crystal & symmetry & system & method & remark & calculated band-gap energy [eV] & experiment \\
\hline
SrSmAlO$_{4}$ & No. 107 & - & hybrid DFT (HSE06) & 4f levels left out & 4.97 & - \\
CsK$_{2}$Cd$_{3}$As$_{3}$ & No. 193 & - & hybrid DFT (HSE06) & - & 0.53 & - \\
PtBr$_{4}$ (platinum tetrabromide) & No. 13 & - & hybrid DFT (HSE06) & - & 1.81 & - \\
Sr3Al2P4 & C2/c & - & hybrid DFT (HSE06) & - & 1.95 & - \\
Al$_{2}$Se$_{3}$ (aluminium selenide) & No. 36 & - & hybrid DFT (HSE06) & - & 3.16 & Al2Se3 (α): band gap = 3.1 eV \\
LiGaS$_{2}$ (lithium gallium sulfide) & No. 122 & - & an optimally tuned hybrid with spin-orbit coupling & - & 5.06 & LiGaS2 (orthorhombic Pna21): band gap = 4.15 eV (single crystal, optical absorption) \\
NaCuO & No. 194 & - & hybrid DFT (HSE06) & - & 1.58 & - \\
CsPbH$_{3}$ & No. 221 & - & HSE06 with spin-orbit coupling & - & 0.20 & - \\
U$_{4}$Rh$_{2}$C$_{3}$ & No. 123 & - & DFT (PBE) & - & 0.00 & - \\
cubic CsHgCl$_{3}$ & - & start: HSE06 & GW (G0W0 from HSE06) & - & 1.39 & - \\
TlAlTe2 & I4/mcm & - & hybrid DFT (HSE06) & - & 1.08 & - \\
K3NCl6 & C2/m & - & DD-r2SCANH & - & 5.46 & - \\